Calculated properties

Compound & Space group & Case & experimental value & Method & Calculated VBM–CBM gap [eV] \\
\hline
Pb5C3 (lead carbide) & Pmm2, #25 & - & - & PBE & 0.00 \\
intermetallic Ta2Mo3Co3 & Amm2, #38 & pressure: 3 GPa & - & PBE & 0.00 \\
Li3AlAs2Mo2O14 & P-1, #2 & -1.2% [001] uniaxial strain & - & r2SCAN+rVV10 & 3.19 \\
VCl2 & C2/m & +0.75% biaxial strain in the (001) plane & - & optB88-vdW & 1.37 \\
ordered FeSn0.5Si0.5 & P-6m2, #187 & cell parameters taken from Fe2SnGe & - & PBEsol & 0.00 \\
rhombohedral chromium(III) bromide & - & (0001)-plane biaxial strain: -0.5% & unstrained CrBr3 (R-3): optical gap = 1.68 eV (4.2 K, optical absorption) & rev-vdW-DF2 & 1.33 \\
MgZnSSe & P3m1, #156 & +2% (0001) biaxial strain, out-of-plane dimension fixed & - & PBE & 1.55 \\
CdZn3S2Se2 & Cmm2, #35 & (100)-plane biaxial strain: +2.4% & - & PBE+U & 1.09 \\
SiGe5N8 & Pm & +3% biaxial strain in the (001) plane, other dimensions held & - & HSE06@PBE & 2.81 \\
FePt2Ni & P2/m & - & - & PBEsol & 0.00 \\
B2 RuAl & Pm-3m & -1.5% biaxial strain in the (001) plane & unstrained RuAl (Pm-3m): band gap = 0 eV (metallic, no gap) & PBE & 0.00 \\
Ca3BPO3 & P63/mmc, #194 & - & - & HSE06 & 3.40 \\